{"formula": "CrHf6In3Nb2", "sg": "Cmmm, no. 65", "xc": "DFT-r2SCAN", "volumetric mass density [g/cm3]": 11.28, "mean nearest-neighbour (NN) spacing [Å]": 2.901, "cell parameter a [Å]": 4.904, "length of lattice vector b [Å]": 14.69, "unit cell dimension c [Å]": 6.756, "average nearest-neighbor distance around Cr (CN = 8) [Å]": 2.852}
{"formula": "Y4Ir3Pd", "sg": "P4/mmm", "xc": "DFT-HSE06", "elastic constant C33 [GPa]": 205.9, "elastic constant C44 [GPa]": 54.28, "Poisson's ratio from the Hill-averaged bulk and shear moduli": 0.332, "polycrystalline longitudinal elastic wave velocity v_l [km/s]": 4.234, "aggregate shear-wave velocity V_S [km/s]": 2.126, "Debye characteristic temperature from elastic data [K]": 261.0}
{"formula": "CaCd2In", "sg": "Fm-3m, no. 225", "xc": "DFT-PBEsol", "remark": "without LO-TO splitting", "highest optical phonon frequency at Γ [cm-1]": 180}
{"formula": "CaH4S2Br2", "sg": "C2/m", "xc": "vdW-DF-cx", "remark": "without LO-TO splitting", "highest optical phonon frequency at Γ [cm-1]": 2433}
{"formula": "CuScSe2", "sg": "R-3m, no. 166", "xc": "HISS", "calculated lowest direct bandgap [eV]": 3.253}
{"formula": "Br2Pt", "sg": "P21/c, no. 14", "xc": "WC", "remark": "doubtful: it includes the strain energy of another functional's geometry", "ΔH_f [eV/atom]": -0.32, "lab value": "Br2Pt (phase not stated): formation enthalpy -82 kJ/mol (298 K)"}
{"formula": "perovskite GeMgO3", "xc": "DD-r²SCANH", "calculated lowest direct bandgap [eV]": 6.385, "lab value": "GeMgO3 (Pbca): optical gap 5.68 eV (polycrystal, 295 K, diffuse reflectance)"}
{"formula": "CuLaSb", "sg": "P63mc, no. 186", "case": "fixed LaPtSb cell", "xc": "DFT-HSE06", "calculated band gap [eV]": 0.00}